W3MoGeSi7 [P4mm]; DFT-PBEsol; intrinsic resistivity at 300 K 13 micro-ohm cm
orthorhombic Sb2Se3 [Pnma]; HSE06+D3 (remark: without LO-TO splitting); highest phonon wavenumber at q = 0 (without LO–TO splitting) 241 cm^-1; vs expt.: highest zone-centre phonon 213.3 cm⁻¹ (orthorhombic Pbnm, single crystal, Raman spectroscopy)
Cs$_{2}$CuF$_{6}$K [Fm$\bar{3}$m, no. 225], -1.6% equibiaxial strain in (111); DFT-PBEsol (remark: without LO-TO splitting); highest phonon wavenumber at q = 0 (without LO–TO splitting) 479 cm^-1
AgCs$_{2}$Se$_{4}$Ta [Fddd, no. 70]; DFT-PBEsol (remark: doubtful); electron effective mass 2.48 m_0
AgMg$_{4}$Zn [Cmmm, no. 65]; DFT-HSE06; volume per atom 20 Å³ per atom
Br$_{2}$ClNa$_{3}$ [P$\bar{3}$m1, no. 164]; DD-r2SCANH; computed minimum vertical band gap 7.411 eV
As$_{2}$Ca$_{2}$Sr [P$\bar{3}$m1, no. 164]; mBEEF; hole effective mass (harmonic mean over directions) 0.680 m_0
CO2 [P42/mnm], at 2 GPa; HSE06+D3; computed minimum vertical band gap 9.038 eV
CoSiV [P$\bar{6}$2m, no. 189]; DFT-r2SCAN; magnetic moment 0.4 μB per atom
CGe$_{2}$PbSi$_{3}$Sn [Pm, no. 6]; MACE-MPA-0 (machine-learned potential) (remark: doubtful: it relaxed to a cell whose proportions differ from the given one's by over 8%); arithmetic mean of the Voigt and Reuss shear moduli 14.44 GPa; polycrystalline Young's modulus (Hill) 39.78 GPa; ω$_{max}$(Γ) of the simulation cell 621.7 cm^-1; E$_{mix}$ (ref. SnPbGe$_{3}$Si$_{3}$ and SnPbC$_{3}$Si$_{3}$, both Pm) 78.66 meV/atom; Poisson's ratio from the Hill-averaged bulk and shear moduli 0.378; longitudinal wave speed c$_{L}$ in a polycrystal 3.705 km/s
CN$_{5}$Ta$_{4}$Ti$_{2}$ [P3m1, no. 156]; TM; magnetic moment 0.1 μB per atom
Al$_{2}$CaTe$_{4}$ [P4/nbm, no. 125], +0.5% equibiaxial strain in (001); r2SCAN+D4; average ε$_{∞}$ 6.904; direction-averaged n(0) 2.627
B1 CTi, uniaxial strain ε = -0.75% along [001]; DFT-HSE06; softest optical mode frequency at q = 0 (negative if unstable) 525.7 cm^-1
HfI$_{6}$V [C2/m, no. 12]; r2SCAN+D3(BJ); highest spin moment of any atom 2.635 μB
CuTa [Pnma, no. 62]; DFT-PBEsol; θ$_{D}$ from the mean sound velocity 255.2 K
CaYAgSSe2 [Cmcm]; DFT-PBEsol; hole effective mass (harmonic mean over directions) 0.586 m_0; arithmetic mean of the Voigt and Reuss shear moduli 25.17 GPa; polycrystalline Young's modulus (Hill) 65.97 GPa; Poisson's ratio from the Hill-averaged bulk and shear moduli 0.310; longitudinal wave speed c$_{L}$ in a polycrystal 4.166 km/s
In2B2PSbAs2 [Pm]; HSE03+SOC (remark: doubtful: it relaxed to a cell whose proportions differ from the given one's by over 8%); volume per atom 21 Å³ per atom
BaCa2PAs [P4mm]; PET-MAD-S 1.6 (machine-learned potential); bulk modulus B 29 GPa
AsB$_{5}$N$_{3}$P [Imm2, no. 44], +1.5% equibiaxial strain in (100); PET-OMAD-S (machine-learned potential); volume per atom 8 Å³ per atom
AsCTi$_{2}$ [R$\bar{3}$m, no. 166]; PBEsol+DMFT; computed band gap 0.0 eV
AgO$_{4}$S [P$\bar{1}$, no. 2], +3% equibiaxial strain in (010); DFT-r2SCAN; maximum first-shell bond length around sulfur 1.497 Å; out-of-plane strain ε$_{⊥}$ for the (010) orientation -3.046 %
BeSe$_{2}$ [C2/m, no. 12]; DFT-PBEsol; ΔE$_{f}$ -0.2 eV atom⁻¹
ordered In$_{0.75}$Al$_{0.25}$P$_{0.75}$Sb$_{0.25}$ [Pmm2, no. 25]; DFT-PBEsol; volume per atom 26 Å³ per atom
CaSSeY [R3m, no. 160], +1.2% shear, axes [0001] and [1$\bar{1}$00]; DFT-PBEsol; computed band gap 0.0 eV